Simulation summary

intermetallic SrPdZnSn2, film with its surfaces parallel to the (100) planes, thickness: approx. 9 Å, indexing: ordered cell, substitution: Pt for outermost Pd
functional: r²SCAN
calculated band gap: 0.00 eV

InAl3PAs3 (11-20) (P3m1, trigonal), t_film = 6.1 Å
functional: HSE
calculated band gap: 1.64 eV

SrRuO3 (SRO) (R-3m, rhombohedral)
functional: DFT-LDA
calculated band gap: 0.00 eV
experimental value: SrRuO3 (Pnma): band gap 0 eV (a metal, no gap)

intermetallic TiPt2Al (110) (P4/mmm, tetragonal), t_film = 8.0 Å
functional: HISS+SOC
calculated band gap: 0.00 eV

ordered CoAl1.5Ga0.5 (Pn-3m, cubic)
functional: GGA-PBEsol
calculated band gap: 0.00 eV

CaCO3 (calcium carbonate) (P-1, triclinic), (001) face, t_film = 12.5 Å
functional: HSE
calculated band gap: 6.24 eV

4H-cadmium bromide, isolated sheet, number of layers: 4
functional: HSE12s
calculated band gap: 4.32 eV
experimental value: bulk CdBr2 (R-3m): band gap 4.5 eV

hafnium titanium silicide HfTiSi (P4/nmm, tetragonal), (001) face, t_film = 14.5 Å
functional: PBEsol+DMFT
calculated band gap: 0.00 eV

RhInBi (F-43m)
functional: HSE12
calculated band gap: 0.00 eV

tungsten chromium boride W3CrB4 (Imm2, orthorhombic), (010) face, t_film = 7.7 Å
functional: GGA-PBEsol
calculated band gap: 0.00 eV

strontium bismuth oxide SrBi2O4 (R-3m, rhombohedral)
functional: HSE06+D3
calculated band gap: 3.31 eV

Ca2AuGa (P4/mmm)
functional: HISS+SOC
calculated band gap: 0.00 eV